At the r²SCAN+rVV10 level, Zn3GaS4Cl [Cmc2_1] shows a volume of 21.0 Å³ per atom.
At the DFT-r2SCAN level, Bi3Mo4O16 [Cc] shows a volume of 13.6 Å³ per atom.
According to DFT-r2SCAN, Pt6Al3Ge2Si [P2_1] has a volume of 15.8 Å³ per atom.
According to DFT-r2SCAN, Mn3CoN [Pm-3m] has a volume of 12.1 Å³ per atom.
At the r²SCAN0 level, MgO [I4/mcm] shows a volume of 9.2 Å³ per atom. Experimentally, MgO (Fm-3m) has a volume of 9.35 Å³/atom (300 K, diffraction).
According to r²SCAN+U, CuVO3 [Pna2_1] has a volume of 9.9 Å³ per atom.
According to r²SCAN+rVV10, ThRh2As [P21/c] has a volume of 18.9 Å³ per atom.
According to HSEsol, PbAl2Se2S2 [Cccm] has a volume of 24.0 Å³ per atom.
According to DFT-r2SCAN, K2Pd3Se4 [Fmmm] has a volume of 25.9 Å³ per atom.
At the DFT-r2SCAN level, CoNi2 [P6_3/mmc] shows a volume of 10.6 Å³ per atom.
According to DFT-r2SCAN, Mg2Fe3Ni9P7 [P2_1/m] has a volume of 11.9 Å³ per atom.
According to r²SCAN+rVV10, Nb4HSe8 [P6_3/mmc] has a volume of 20.7 Å³ per atom.